Simulation summary

formula & symmetry & case & experiment & theory & remark & result \\
\hline
As2OSSe & P1 & - & - & HSE06+D3(BJ) & - & calculated smallest direct gap 1.488 eV \\
Sc2Se2Te & Immm & - & - & GW (G0W0 from r2SCAN) & - & calculated smallest direct gap 2.464 eV \\
ordered Ga0.4Al0.6As & Cm & -0.8% uniaxial strain along [100] & - & GGA-PBEsol & - & calculated smallest direct gap 1.245 eV \\
CdHgS2 & I-42d & +1.5% biaxial strain in the (100) plane & - & r2SCAN-L & - & calculated smallest direct gap 0.386 eV \\
rutile germanium(IV) oxide & - & - & band gap = 4.68 eV (rutile, 10 K, optical absorption) & HSE06 & - & calculated smallest direct gap 3.821 eV \\
ordered In0.75Ga0.25P & P3m1 & - & In0.75Ga0.25P (P63mc): band gap = 1.6 eV (nanostructure, 10 K, photoluminescence assigned to band-to-band emission) & HSE06 & - & calculated smallest direct gap 1.265 eV \\
Cd6SeTe5 & R3 & - & - & r2SCAN+D3(BJ) & - & calculated smallest direct gap 1.084 eV \\
BiBr6KNa2 & R3 & +0.8% biaxial strain in the (0001) plane & - & WC & - & calculated smallest direct gap 3.637 eV \\
fergusonite lutetium orthotantalate & C2/c & -1.6% biaxial strain in the (001) plane & - & TASK & - & calculated smallest direct gap 5.252 eV \\
Ag2Ga2Se3Te & C2 & - & - & evGW0@r2SCAN & - & calculated smallest direct gap 1.320 eV \\
CaCu2SiTe4 & I-42m & - & - & evGW0@r2SCAN & doubtful: the k-mesh, or the interpolation on it, may be too coarse & calculated smallest direct gap 2.016 eV \\
In2Se2S & Cm & - & - & r2SCAN+rVV10 & - & calculated smallest direct gap 1.305 eV \\
H2SeSi & Cm & - & - & LDA & - & calculated smallest direct gap 2.090 eV \\
ZnS (zinc monosulfide) & P3m1 & +1.6% biaxial strain in the (0001) plane & unstrained ZnS (zincblende, F-43m): band gap = 3.66 eV (300 K, direct) & evGW@r2SCAN & - & calculated smallest direct gap 3.799 eV \\
GaO (gallium(II) oxide) & Immm & +4.5% biaxial strain in the (001) plane, other dimensions held & - & DD-PBE0 & - & calculated smallest direct gap 2.497 eV \\
ordered Ga0.75Al0.25N & I-42m & - & Ga0.75Al0.25N (alloy, P63mc): band gap = 3.95 eV (film, 106 nm, 300 K, spectroscopic ellipsometry) & B1WC & - & calculated smallest direct gap 3.508 eV \\
HfMgN2 & I4_1/amd & +3.6% uniaxial strain along [100], other dimensions held & - & optB88-vdW & - & calculated smallest direct gap 0.842 eV \\
Cu2GaAlSe4 & I-4 & +1.8% shear strain between [110] and [001] & - & TASK & - & calculated smallest direct gap 1.561 eV \\
Ga2S2Te & I4_1md & - & - & LDA & - & calculated smallest direct gap 2.040 eV \\
Na6OTe2 & P-3m1 & - & - & GW (G0W0 from PBEsol) & - & calculated smallest direct gap 2.614 eV \\
ordered Ge0.7Si0.3 & R3m & +0.8% biaxial strain in the (11-20) plane & - & HSEsol & - & calculated smallest direct gap 1.204 eV; energy relative to the unstrained cell 1.672 meV/atom; mean in-plane stress, positive in tension 1.541 GPa \\
BiGe2P3Zn2 & C2 & - & - & N12-SX & - & calculated smallest direct gap 1.368 eV \\
CdO2Rb2 & I4/mmm & - & - & r2SCAN+rVV10 & - & calculated smallest direct gap 1.979 eV \\
Be2CdS5Zn2 & R3m & +1% biaxial strain in the (11-20) plane & - & r²SCAN & - & calculated smallest direct gap 2.500 eV \\